r2SCAN+U+rVV10 gives Sr4CuO2(O2)3 (Cc) a shear modulus of 27 GPa and a Young's modulus of 71 GPa.

r2SCAN predicts that Na2Hf9N12 (C2/m) has a shear modulus of 79 GPa and a Young's modulus of 198 GPa.

r2SCAN gives Sc2ZrRe3Os2 (R-3m) a shear modulus of 53 GPa and a Young's modulus of 148 GPa.

r2SCAN gives MgHf2N3 (Immm) a shear modulus of 178 GPa and a Young's modulus of 427 GPa.

r2SCAN predicts that Y2MgGeO6 (R3) has a shear modulus of 81 GPa and a Young's modulus of 201 GPa.

r2SCAN+U predicts that Mn2Sb2O7 (Fd-3m) has a shear modulus of 97 GPa and a Young's modulus of 246 GPa.

r2SCAN predicts that K2NiO2 (I4/mmm) has a shear modulus of 16 GPa and a Young's modulus of 42 GPa.

r2SCAN+rVV10 gives MgBeF4 (Cmcm) a shear modulus of 42 GPa and a Young's modulus of 102 GPa.

PBEsol gives WRe4C3 (P-6m2) a shear modulus of 286 GPa and a Young's modulus of 701 GPa.

r2SCAN+rVV10 predicts that Sn2Te5 (C2/m) has a shear modulus of 11 GPa and a Young's modulus of 29 GPa.

Experimentally, Ti0.75Nb0.25C (alloy, Fm-3m) has a Young's modulus of 497 GPa (nanoindentation). r2SCAN predicts that Ti3NbC4 (Pm-3m) has a shear modulus of 209 GPa and a Young's modulus of 501 GPa.

r2SCAN gives BaNiSnSe2S2 (P4/nbm) a shear modulus of 14 GPa and a Young's modulus of 36 GPa.

r2SCAN predicts that Tm2CuAl (P4/mmm) has a shear modulus of 44 GPa and a Young's modulus of 112 GPa.

r2SCAN gives LiPtRhO4 (P2_1/m) a shear modulus of 54 GPa and a Young's modulus of 142 GPa.

r2SCAN+rVV10 gives MgAlSbSe (R3m) a shear modulus of 23 GPa and a Young's modulus of 60 GPa.

r2SCAN predicts that Mn2Co5Si12 (I4/mmm) has a shear modulus of 83 GPa and a Young's modulus of 212 GPa.

r2SCAN gives Sm2Zr2O5SeS (I4mm) a shear modulus of 53 GPa and a Young's modulus of 140 GPa.

r2SCAN+U predicts that KCu3Ni3Sc(P2O7)4 (P1) has a shear modulus of 49 GPa and a Young's modulus of 124 GPa.

r2SCAN predicts that Hf2Bi2N (P-3m1) has a shear modulus of 23 GPa and a Young's modulus of 60 GPa.

r2SCAN+U predicts that Mg2MoO4 (P4_122) has a shear modulus of 66 GPa and a Young's modulus of 172 GPa.

Measurements on Rh (Fm-3m) find a Young's modulus of 372 GPa (298 K). Measurements on Rh (fcc, Fm-3m) find a shear modulus of 147 GPa (298 K, annealed). r2SCAN gives hexagonal close-packed Rh a shear modulus of 111 GPa and a Young's modulus of 294 GPa.

In experiments on CoPt (phase not stated), the Young's modulus is 196.13 GPa (tempered after quenching, partly ordered). r2SCAN predicts that CoPt (P63/mmc) has a shear modulus of 88 GPa and a Young's modulus of 233 GPa.

r2SCAN gives GaTi14Sn4RuO40 (P-1) a shear modulus of 100 GPa and a Young's modulus of 257 GPa.

r2SCAN gives Li4IrPtGa2 (R3m) a shear modulus of 38.2 GPa and a Young's modulus of 101 GPa.